{"compound": "cubic CdPo", "space_group": "F-43m", "method": "LDA", "bulk modulus [GPa]": 41}
{"compound": "tetragonal niobium selenide Nb5Se4", "space_group": "I4/m", "system": "with the lattice vectors of Hf5Se4", "method": "SevenNet-l3i5 (machine-learned potential)", "bulk modulus [GPa]": 34}
{"compound": "Cs3SO4F", "space_group": "P-43m", "method": "SevenNet-l3i5 (machine-learned potential)", "bulk modulus [GPa]": 24}
{"compound": "tetragonal AgCu2SbSe4", "space_group": "I-42m", "method": "r²SCAN", "bulk modulus [GPa]": 60}
{"compound": "rhombohedral ordered Hg0.4Zn0.6S0.2Se0.8", "space_group": "R3m", "method": "Stillinger-Weber (force field)", "bulk modulus [GPa]": 64}
{"compound": "tetragonal titanium tantalum carbide Ti4TaC5", "space_group": "I4/m", "method": "HSE06", "bulk modulus [GPa]": 293}
{"compound": "tetragonal BeZnSi2As4", "space_group": "I-42m", "method": "MACE-MPA-0 (machine-learned potential)", "bulk modulus [GPa]": 76}
{"compound": "GdAlH6", "space_group": "R-3m", "method": "PET-OMat-S (machine-learned potential)", "bulk modulus [GPa]": 67}
{"compound": "auricupride (AuCu3)", "method": "r²SCAN", "bulk modulus [GPa]": 161, "observed": "bulk modulus = 152 GPa"}
{"compound": "CoCu7", "space_group": "Fm-3m", "method": "HSE06", "remark": "not the ground state; doubtful", "bulk modulus [GPa]": 127}
{"compound": "Sc3Cu2Hg", "space_group": "P4/mmm", "method": "PET-OMAD-S (machine-learned potential)", "bulk modulus [GPa]": 86}
{"compound": "cubic intermetallic NiAgAl2", "space_group": "Fm-3m", "method": "PET-OMat-S (machine-learned potential)", "bulk modulus [GPa]": 128}